Within optPBE-vdW, RuPtO4 (Cmmm) (at 4 GPa) is found to have a mean atomic volume of 10.9 Å³/atom. Ba3SeO6 (R-3) was studied in TM, where its me* equals 0.60 m_0. TePBr (P3m1) was studied in LDA, where its directionally averaged hole effective mass (harmonic mean) equals 0.541 m_0, its G_VRH equals 23.21 GPa, its Hill-averaged Young's modulus equals 57.68 GPa, its C11 equals 96.62 GPa and its C12 equals 23.59 GPa. Within PBEsol, ZrPtRuZn (F-43m) is found to have an E_form of -0.62 eV/atom. Within r2SCAN, RbTlS (P3m1) is found to have a mean atomic volume of 34.5 Å³/atom. Within r2SCAN, IrRh5Ni3 (P31m) is found to have an E_form of 0.04 eV/atom. Within OFR2, YNbS4 (P2/c) is found to have a directionally averaged hole effective mass (harmonic mean) of 0.463 m_0. Within PET-OMAD-S (machine-learned potential), WAl (P-6m2) is found to have a mean atomic volume of 15.2 Å³/atom. Within PET-MAD-S 1.6 (machine-learned potential), ordered Sc0.5Al0.5N (Pmc21) (remark: doubtful: it relaxed to a cell whose proportions differ from the given one's by over 8%) is found to have a mean atomic volume of 12.2 Å³/atom. Mg4SeO3 (Pm-3m) was studied in PET-OMAD-S (machine-learned potential), where its Debye characteristic temperature from elastic data equals 639.8 K. Within r2SCAN, Sn2Si2CGe3 (Amm2) (-3% uniaxial strain along [001]) is found to have a softest optical mode frequency at q = 0 (negative if unstable) of 51.34 cm-1. Within PBEsol, Fe8In (I4/mmm) is found to have a density of states within about 0.2 eV of the Fermi energy of 0.952 states/eV per atom, a spin polarization near the Fermi level of -11.81 %, a G_VRH of 79.79 GPa, a Hill-averaged Young's modulus of 204.9 GPa, a C11 of 222.8 GPa and a C12 of 138.3 GPa. Within SevenNet-l3i5 (machine-learned potential), K2HfTeO6 (Fm-3m) (+1.2% uniaxial strain along [001]) is found to have a ΔE vs. the undeformed cell of 1.769 meV atom⁻¹ and a uniaxial stress (tension positive) of 3.499 GPa. Ti3Ru3BP2 (P-62m) was studied in HSE06, where its density of states within about 0.2 eV of the Fermi energy equals 0.404 states/eV per atom. Within HSE06, Al5GaSn (P4/mmm) is found to have a mean atomic volume of 19.3 Å³/atom. BaScCuTe3 (Cmcm) was studied in r2SCAN, where its directionally averaged hole effective mass (harmonic mean) equals 0.312 m_0. Within HSE06, ordered BeHgS0.5Te1.5 (Pmm2) (-2% biaxial strain in the (001) plane) is found to have a mean atomic volume of 25.5 Å³/atom. Within r2SCAN, TiSi3C4 (P-4m2) (remark: doubtful) is found to have a me* of 0.38 m_0. Lu2S3 (lutetium sesquisulfide) (P21/m) was studied in HSE06, where its E_form equals -2.21 eV/atom. Within HSE06, In4GaN3As2 (R3m) is found to have a density of states within about 0.2 eV of the Fermi energy of 0.116 states/eV per atom. In experiments on InBr (Cmcm), the density is 4.96 g/cm³ (orthorhombic) and a = 4.46, b = 12.39, c = 4.73 Å (diffraction, on the paper's own axes). InBr (indium monobromide) (Cmcm) was studied in HSE06, where its calculated density equals 4.776 g cm⁻³, its mean nearest-neighbor separation equals 2.999 Å, its a-axis lattice constant equals 4.607 Å, its lattice constant b equals 12.60 Å, its cell length c equals 4.664 Å and its average distance from the Br site to its 5 nearest neighbors equals 3.253 Å. beta-molybdenum diboride (at 5 GPa) was studied in HSE12s, where its density of states within about 0.2 eV of the Fermi energy equals 0.252 states/eV per atom. Within HSE06+BSE, CsSbCl6 (caesium hexachloroantimonate) (R-3) (+1.2% biaxial strain in the (0001) plane) is found to have a binding energy E_bind of the lowest momentum-direct exciton of 2.123 eV and a first bright exciton energy EX of 1.930 eV. ordered Ca2NCl0.5I0.5 (R-3m) (-2.4% biaxial strain in the (11-20) plane) was studied in DD-RSH-CAM+SOC, where its calculated energy band gap equals 3.76 eV.